We ran r2SCAN meta-GGA on RhCoTa [No. 12] and found that its N(E) within ~0.2 eV of E_F is 0.689 states/eV per atom.
When ScNaFr2Br2Cl4 [No. 139] is calculated with r²SCAN+SOC (remark: doubtful), the conduction-band effective mass is 2.99 m_e.
We ran DFT (PBEsol) on CdS [P63mc] (at 6 GPa) and found that its average volume per atom is 23 Å³/atom. In experiments on CdS (F-43m) at ambient pressure, the volume is 24.81 Å³/atom (diffraction).
When NiCoRuW [No. 47] (+1% isotropic strain within the (001) plane) is calculated with r²SCAN+rVV10, the average volume per atom is 13 Å³/atom.